DFT results

matlockite PbFCl | PBEsol | unit-cell edge length a 4.063 angstrom | length of lattice vector c 7.185 angstrom | calculated density 7.325 g/cc | average nearest-neighbor distance ⟨dNN⟩ 2.699 angstrom [expt.: a = 4.1, c = 7.22 Å (matlockite, single crystal, X-ray rotation and Laue), density = 7.12 g/cm³ (matlockite, measured specific gravity)]
4H hexagonal Ag, 2.5 GPa | PBEsol | unit-cell edge length a 2.853 angstrom | length of lattice vector c 9.281 angstrom | calculated density 10.95 g/cc | average nearest-neighbor distance ⟨dNN⟩ 2.846 angstrom | shortest Ag–neighbor distance in the first coordination shell 2.846 angstrom | first-shell Ag bond distance (max.) 2.853 angstrom [expt.: Ag (Fm-3m) at ambient pressure: density = 10.5 g/cm³ (pure); Ag (P63/mmc) at ambient pressure: a = 2.886, c = 10 Å (diffraction)]
WC-type NbN, 4.5 GPa | PBEsol | unit-cell edge length a 2.921 angstrom | length of lattice vector c 2.846 angstrom | calculated density 8.440 g/cc | average nearest-neighbor distance ⟨dNN⟩ 2.207 angstrom | shortest Nb–neighbor distance in the first coordination shell 2.207 angstrom | first-shell Nb bond distance (max.) 2.207 angstrom [expt.: NbN (NaCl type, Fm-3m) at ambient pressure: density = 8.4 g/cm³; NbN (WC type, P-6m2) at ambient pressure: a = 2.95, c = 2.772 Å (N-deficient, NbN0.80-NbN0.90)]
ScInN2 (R3m), +2.25% uniaxial strain along [11-20] | PBEsol | unit-cell edge length a 3.473 angstrom | length of lattice vector c 16.77 angstrom | calculated density 5.255 g/cc | average nearest-neighbor distance ⟨dNN⟩ 2.101 angstrom | shortest Sc–neighbor distance in the first coordination shell 2.074 angstrom | first-shell Sc bond distance (max.) 2.113 angstrom
hcp Mg (P63/mmc) | PBEsol | unit-cell edge length a 3.175 angstrom | length of lattice vector c 5.153 angstrom | calculated density 1.794 g/cc | average nearest-neighbor distance ⟨dNN⟩ 3.162 angstrom | average distance from Mg to its 12 nearest neighbors 3.169 angstrom [expt.: a = 3.21, c = 5.21 Å (cph), density = 1.738 g/cm³ (near STP)]
fcc Li | PBEsol | unit-cell edge length a 4.320 angstrom | calculated density 0.572 g/cc | average nearest-neighbor distance ⟨dNN⟩ 3.055 angstrom [expt.: a = 4.379 Å (β, fcc), density = 0.5445 g/cm³ (ccp, 78 K)]
Rh (Fm-3m), at 5 GPa | PBEsol | unit-cell edge length a 3.763 angstrom | calculated density 12.83 g/cc | average nearest-neighbor distance ⟨dNN⟩ 2.661 angstrom | shortest Rh–neighbor distance in the first coordination shell 2.661 angstrom | first-shell Rh bond distance (max.) 2.661 angstrom | dilatation ΔV/V -1.602 % [expt.: Rh (fcc, Fm-3m) at ambient pressure: a = 3.804 Å, density = 12.4 g/cm³ (298 K)]
2H-SiC, 4 GPa | PBEsol | unit-cell edge length a 3.058 angstrom | length of lattice vector c 5.017 angstrom | calculated density 3.277 g/cc | average nearest-neighbor distance ⟨dNN⟩ 1.872 angstrom | shortest C–neighbor distance in the first coordination shell 1.872 angstrom | first-shell C bond distance (max.) 1.885 angstrom [expt.: SiC (2H wurtzite, P63mc) at ambient pressure: density = 3.2 g/cm³ (single crystal, X-ray density, X-ray diffraction); SiC (2H, P63mc) at ambient pressure: a = 3.076, c = 5.048 Å]
AlYN2 (P3m1) | PBEsol | unit-cell edge length a 3.462 angstrom | length of lattice vector c 5.433 angstrom | calculated density 4.237 g/cc | average nearest-neighbor distance ⟨dNN⟩ 1.978 angstrom
wurtzite BP, ε_biax = -2.4% in the (11-20) plane | PBEsol | unit-cell edge length a 3.128 angstrom | length of lattice vector c 5.148 angstrom | calculated density 3.135 g/cc | average nearest-neighbor distance ⟨dNN⟩ 1.916 angstrom | shortest B–neighbor distance in the first coordination shell 1.916 angstrom | first-shell B bond distance (max.) 1.936 angstrom [expt.: unstrained BP (sphalerite, F-43m): density = 2.89 g/cm³ (300 K, pycnometry)]
Mg2CaSb2 (P-3m1) | PBEsol | unit-cell edge length a 4.642 angstrom | length of lattice vector c 7.463 angstrom | calculated density 3.960 g/cc | average nearest-neighbor distance ⟨dNN⟩ 2.920 angstrom [expt.: a = 4.649, c = 7.561 Å (polycrystal, powder X-ray diffraction), density = 3.95 g/cm³ (Al2CaSi2 type, direct density measurement)]
alpha-Ta2C (P-3m1), ε_biax = -3.6% in the (0001) plane | PBEsol | unit-cell edge length a 2.984 angstrom | length of lattice vector c 5.028 angstrom | calculated density 16.02 g/cc | average nearest-neighbor distance ⟨dNN⟩ 2.146 angstrom | shortest C–neighbor distance in the first coordination shell 2.146 angstrom | first-shell C bond distance (max.) 2.146 angstrom [expt.: unstrained Ta2C (P-3m1): a = 3.103, c = 4.938 Å (experimental value quoted from Bowman), density = 15.1 g/cm³ (298 K)]